DFT results

With DFT (LDA), we obtain for Zn$_5$S$_2$Te$_3$ (I$\bar{4}$m2) a calculated maximum bandgap in the neighbourhood of the Fermi energy of 0.989 eV and a calculated occupied-unoccupied gap of 0.989 eV.

With HSE06+D3(BJ), we obtain for I substituting for S (site 1 of 4) in Mo4S4Se3Te (P1) (1 in 8) (remark: doubtful: the cell isn't fully relaxed) a calculated maximum bandgap in the neighbourhood of the Fermi energy of 0.707 eV and a calculated occupied-unoccupied gap of 0.000 eV.

With r2SCAN+D4, we obtain for a H substitutional on F in strontium monofluorophosphate (P2$_1$/c) (site fraction 1/4) a calculated maximum bandgap in the neighbourhood of the Fermi energy of 6.526 eV and a calculated occupied-unoccupied gap of 6.526 eV.

Calculations on Mg2SiO4 (P-3m1) with PBEsol+U yield a calculated maximum bandgap in the neighbourhood of the Fermi energy of 4.758 eV and a calculated occupied-unoccupied gap of 4.758 eV. In experiments on Mg2SiO4 (Pnma), the optical gap is 8.4 eV (optical absorption and reflectivity).